{"formula": "MoTa", "sg": "Cmmm", "xc": "r2SCAN+SOC", "electronic density of states near the Fermi level (within about 0.2 eV) [states/eV per atom]": 0.736}
{"formula": "Mn₃CrO₆", "sg": "R3", "xc": "BLYP", "electronic density of states near the Fermi level (within about 0.2 eV) [states/eV per atom]": 0.480, "spin polarization around the Fermi energy [%]": 99.47, "largest on-site spin moment [μB]": 3.991}
{"formula": "NbTiN₂", "sg": "P4/mmm", "xc": "DFT (PBE)", "cell volume per atom [Å³/atom]": 10}
{"formula": "ReW₃Te₈", "sg": "P-6m2", "case": "pressure: 1.5 GPa", "xc": "DFT (r2SCAN)", "calculated band-gap energy [eV]": 0.0}
{"formula": "Pd₅Ge₂Si₃", "sg": "C2/m", "case": "pressure: 6 GPa", "xc": "DFT (PBEsol)", "maximum distance from Pd to its first-shell neighbors [angstrom]": 2.897, "change in cell volume [%]": -3.910}
{"formula": "Mo₇CrN₈", "sg": "P3m1", "xc": "PET-OMat-S (machine-learned potential)", "ΔH_f [eV/atom]": -0.5}
{"formula": "MnCd₃S₄", "sg": "Amm2", "xc": "PET-OMat-S (machine-learned potential)", "ΔH_f [eV/atom]": -0.6}
{"formula": "Al₂CoLa", "sg": "Cmmm", "case": "+3% (001) biaxial strain", "xc": "DFT (PBE)", "cell volume per atom [Å³/atom]": 21}
{"formula": "HfMoPt8", "sg": "P-1", "xc": "vdW-DF", "ΔH_f [eV/atom]": -0.5}
{"formula": "Cd₄Se₃Te", "sg": "P3m1", "case": "uniaxial [0001] strain of +3%, laterally clamped", "xc": "DFT (PBEsol)", "min. optical phonon freq. at Γ (imag. as negative) [cm-1]": 26.31}
{"formula": "WCrSr₂O₆", "sg": "Fm-3m", "xc": "WC", "magnetic moment per atom [Bohr magnetons per atom]": 0.2}
{"formula": "Fe₄MnTa", "sg": "P-6m2", "xc": "DFT (PBE)", "magnetic moment per atom [Bohr magnetons per atom]": 1.6}
{"formula": "TiSiO4", "sg": "Fmmm", "case": "at 6 GPa", "xc": "DFT (PBE)", "unit-cell parameter b [angstrom]": 12.99, "ρ_calc [g/cm3]": 1.894, "average nearest-neighbor distance ⟨d_NN⟩ [angstrom]": 1.667}
{"formula": "Ta₂AgNaO₆", "sg": "R3", "case": "pressure: 2 GPa", "xc": "PET-OMAD-S+D3(BJ) (machine-learned potential)", "cell volume per atom [Å³/atom]": 12}
{"formula": "SnSi₉", "sg": "I-4", "case": "cell parameters taken from GeSi₉", "xc": "DFT (LDA)", "calculated band-gap energy [eV]": 0.4}
{"formula": "ZnO", "sg": "P4/mmm", "case": "+2.4% biaxial strain in the (001) plane", "xc": "DFT (LDA)", "cell volume per atom [Å³/atom]": 14, "measured": "unstrained ZnO (P63mc): volume = 11.90 Å³/atom (298 K, diffraction)"}
{"formula": "CoMn₂", "sg": "Fmmm", "xc": "DFT (PBEsol)", "ΔH_f [eV/atom]": 0.1}
{"formula": "BaSr2Ti3O9", "sg": "P4/mmm", "case": "-0.8% biaxial strain in the (001) plane", "xc": "DFT (r2SCAN)", "(001) out-of-plane strain [%]": 0.533}
{"formula": "L12-ordered PdFe₃", "xc": "DFT (r2SCAN)", "min. optical phonon freq. at Γ (imag. as negative) [cm-1]": 121.1}
{"formula": "Ti₂OTeCl₂", "sg": "Pmm2", "case": "cell parameters taken from Cr₂OTeCl₂", "xc": "rev-vdW-DF2", "average nearest-neighbor distance ⟨d_NN⟩ [angstrom]": 2.291, "Ti-site bond length averaged over the 2 nearest neighbours [angstrom]": 2.127}
{"formula": "HgCd₄Te₅", "sg": "R3m", "case": "-0.8% (0001) biaxial strain", "xc": "revPBE", "strain energy [meV atom⁻¹]": 0.878, "average in-plane stress (σ_xx + σ_yy)/2 (tensile > 0) [GPa]": -0.490}
{"formula": "Sc₂AgNaTe₂Se₂", "sg": "P4/mmm", "case": "+1.8% [110]/[001] shear strain", "xc": "DFT (r2SCAN)", "calculated band-gap energy [eV]": 0.0}
{"formula": "NbTiS₄", "sg": "I4₁/a", "xc": "PET-OMat-S (machine-learned potential)", "ΔH_f [eV/atom]": -0.8}
{"formula": "AlGa₃N₄", "sg": "Pm", "xc": "GLLB-SC", "calculated direct band gap [eV]": 3.621, "measured": "AlGa3N4 (alloy, P63mc): band gap = 3.95 eV (film, 106 nm, 300 K, spectroscopic ellipsometry)"}
{"formula": "BiAuH₄", "sg": "Cmmm", "case": "pressure: 1 GPa", "xc": "optB88-vdW", "cell volume per atom [Å³/atom]": 13}
{"formula": "Ge5HfN8", "sg": "Pm", "xc": "HSE06@PBE", "calculated band-gap energy [eV]": 2.9}
{"formula": "Ga2Al2SbAs3", "sg": "R3m", "xc": "LAK", "calculated band-gap energy [eV]": 0.4}
{"formula": "KNaH₂O₂", "sg": "Pm", "xc": "DFT (PBEsol)", "ΔH_f [eV/atom]": -1.3}
{"formula": "WSSe", "case": "sheet", "xc": "HSE06@PBE", "calculated band-gap energy [eV]": 2.1}
{"formula": "Mo₃WSe₃Te₅", "sg": "Pm", "case": "+1.5% (001) biaxial strain", "xc": "r2SCAN+D3(BJ)", "cell volume per atom [Å³/atom]": 24}
{"formula": "GaInSb₂N₄", "sg": "P3m1", "xc": "PET-OMAD-S (machine-learned potential)", "ΔH_f [eV/atom]": 0.3}
{"formula": "VCr₂Te₄", "sg": "C2/m", "case": "-3% (001) biaxial strain, out-of-plane dimension fixed", "xc": "DFT (LDA)", "electronic density of states near the Fermi level (within about 0.2 eV) [states/eV per atom]": 0.608, "spin polarization around the Fermi energy [%]": 35.59, "largest on-site spin moment [μB]": 2.727}